{"compound": "L10 NiFe", "space_group": "P4/mmm", "system": "(110) surface, film thickness 7.1 Å", "method": "GGA-PBEsol", "electronic density of states near the Fermi level (within about 0.2 eV) [states/eV per atom]": 1.104, "spin polarization P close to the Fermi level [%]": -70.35, "maximum local spin moment [Bohr magnetons]": 2.973}
{"compound": "2H-copper aluminum dioxide", "method": "GGA-PBEsol", "V/N [A^3/atom]": 9.9, "measured": "volume = 9.99 Å³/atom (diffraction)"}
{"compound": "SnSi₅", "space_group": "P2₁/m", "method": "PET-MAD-S 1.6 (machine-learned potential)", "G_VRH [GPa]": 46.20, "E_Hill [GPa]": 115.5, "max. Γ phonon freq. (computed cell) [cm^-1]": 496.9, "νH": 0.250, "empirical Vickers hardness estimate [GPa]": 6.977, "isotropic aggregate VP [km/s]": 6.569}
{"compound": "Li₄TaBiNbVO₁₂", "space_group": "R3", "method": "GGA-PBEsol", "compression modulus [GPa]": 112}
{"compound": "HfZrSSe₃", "space_group": "P3m1", "system": "neutral point defect V_Hf, relative to the pure elements, supercell of 24 atoms", "method": "LDA", "remark": "doubtful: it includes the strain energy of another functional's geometry", "formation energy [eV]": 7.24}
{"compound": "In₂AlSb₂As", "space_group": "Imm2", "system": "(100) surface, film thickness 8.8 Å", "method": "r2SCAN+D3(BJ)", "E_vac − E_VBM [eV]": 4.94}
{"compound": "TiTaC", "space_group": "R3m", "system": "(11-20) surface, 6.2 Å film", "method": "GGA-PBEsol", "⟨dNN⟩ [Å]": 2.077, "slab thickness between the outermost nuclei [Å]": 4.616, "closest atom–atom distance [Å]": 2.029}
{"compound": "HfMoN2", "space_group": "P-6m2", "system": "(11-20) surface, 5.5 Å film", "method": "GGA-PBE", "work function Φ [eV]": 3.54}
{"compound": "PtPdSe₂S₂", "system": "two-dimensional crystal", "method": "r²SCAN", "hole effective mass (harmonic mean over directions) [m0]": 0.874}
{"compound": "CaMg₄O₅", "space_group": "R-3m", "system": "neutral point defect V_Ca, simulation box of 40 atoms", "method": "GGA-PBEsol", "total spin moment per cell [Bohr magnetons]": 1.965, "maximum local spin moment [Bohr magnetons]": 0.199}
{"compound": "TiSn₃Se₈", "space_group": "P-3m1", "system": "neutral point defect V_Se (site 1 of 4), simulation box of 36 atoms", "method": "PBE+D3(BJ)", "average outward relaxation of the first-neighbor shell around the defect [Å]": 0.030, "max. displacement of host atoms [Å]": 0.618}
{"compound": "Nb2CAl", "space_group": "R-3m", "system": "B substituting for C, 1 in 7", "method": "PET-OMat-S (machine-learned potential)", "substitutional energy [eV]": 0.29}
{"compound": "lanthanum lutetium oxide", "system": "(11-20)-oriented slab, slab thickness of about 8 Å, indexed in the ordered cell, La atoms nearest the surface replaced with Al", "method": "SCAN", "E_vac − E_CBM [eV]": 2.87}
{"compound": "HfZrVSe₆", "space_group": "P3m1", "system": "two-dimensional crystal, 1-layer", "method": "LDA", "magnetic moment per atom [μB per atom]": 0.19}
{"compound": "Na₂ZnSnO₄", "space_group": "C2/m", "method": "LDA", "V/N [A^3/atom]": 11.1}
{"compound": "HfZrSe₂Te₂", "space_group": "P2/m", "method": "GGA-PBE", "calculated band gap [eV]": 0.00}